[HSE06] Li2BaS2 [I4/mmm, no. 139]: computed VBM–CBM gap = 2.93 eV
[DD-r2SCANH with spin-orbit coupling] rosiaite-type CaSb2O6: computed VBM–CBM gap = 6.39 eV [observed: band gap 5.0 eV (powder, optical)]
[HSE06] Rb2Zn5O6 [P-4m2]: computed VBM–CBM gap = 2.45 eV
[DD-RSH-CAM with spin-orbit coupling] InAl3Sb4 [P-43m, no. 215]: computed VBM–CBM gap = 1.32 eV
[DD-r2SCANH with spin-orbit coupling] wurtzite ZnS [P6_3mc, no. 186]: computed VBM–CBM gap = 4.06 eV [observed: band gap 3.91 eV (2H, 2 K, gap at Gamma)]
[r2SCAN] La4LuBiV6O24 [C2, no. 5]: computed VBM–CBM gap = 3.23 eV
[HSE06] AgInAlOF5 [Imma, no. 74]: computed VBM–CBM gap = 3.08 eV
[r2SCAN+U] beta-MnTe2O5: computed VBM–CBM gap = 2.19 eV
[r2SCAN] Na12Si3N8 [C2, no. 5]: computed VBM–CBM gap = 0.97 eV
[r2SCAN] LiMgAg6 [Fm-3m]: computed VBM–CBM gap = 0.00 eV
[HSE06] KMgH3 [Pm-3m]: computed VBM–CBM gap = 3.61 eV
[HSE06] SiO(SeO3) [Pnma, no. 62]: computed VBM–CBM gap = 5.80 eV
[HSE06] LuScPdB3C3Bi [R3, no. 146] (remark: without spin-orbit coupling): computed VBM–CBM gap = 0.29 eV
[r2SCAN] Si11As4 [F-43m, no. 216]: computed VBM–CBM gap = 0.75 eV
[r2SCAN] B2 MnNi [Pm-3m, no. 221]: computed VBM–CBM gap = 0.00 eV [observed: MnNi (L1_0, P4/mmm): band gap 0 eV (a metal, no gap)]
[HSE06] Mg6PdO8 [Fm-3m]: computed VBM–CBM gap = 4.10 eV
[r2SCAN+U] KBa2FeGe2O8 [P-3m1, no. 164]: computed VBM–CBM gap = 2.40 eV
[r2SCAN] TaIr [Cmcm, no. 63]: computed VBM–CBM gap = 0.00 eV
[G0W0 with spin-orbit coupling] Hf(TeO3)2 [P21/c]: computed VBM–CBM gap = 5.67 eV
[HSE06] TlBaLaSc2Se2S4 [Cc, no. 9]: computed VBM–CBM gap = 2.25 eV
[r2SCAN+rVV10] NaAsN2 [I-42d]: computed VBM–CBM gap = 3.54 eV
[r2SCAN] calcite CaCO3 [R-3c]: computed VBM–CBM gap = 5.80 eV
[r2SCAN] Tm5Lu3O12 [R-3, no. 148] (remark: 4f levels left out): computed VBM–CBM gap = 4.34 eV
[HSE06] Rb7Th2PSe10 [Cm, no. 8]: computed VBM–CBM gap = 2.58 eV
[r2SCAN] Sc4CON2 [P4/mmm, no. 123]: computed VBM–CBM gap = 0.00 eV
[GW (G0W0 from r2SCAN)] Ca2Mg2(CN2)N2 [Pnma, no. 62]: computed VBM–CBM gap = 2.65 eV
[HSE06] MnAlSi [I4mm, no. 107]: computed VBM–CBM gap = 2.04 eV
[HSE06] KTmMo2O8 [Pbcn, no. 60] (remark: 4f levels left out): computed VBM–CBM gap = 5.14 eV
[r2SCAN+U] Tl4Cu6O5 [P31c]: computed VBM–CBM gap = 1.36 eV
[HSE06] GaAl(BO3)2 [P2/c]: computed VBM–CBM gap = 7.05 eV
[r2SCAN] Na2ZnSn5 [C2, no. 5]: computed VBM–CBM gap = 0.09 eV
[HSE06] pyrochlore Sm2Zr2O7 (remark: 4f levels left out): computed VBM–CBM gap = 4.83 eV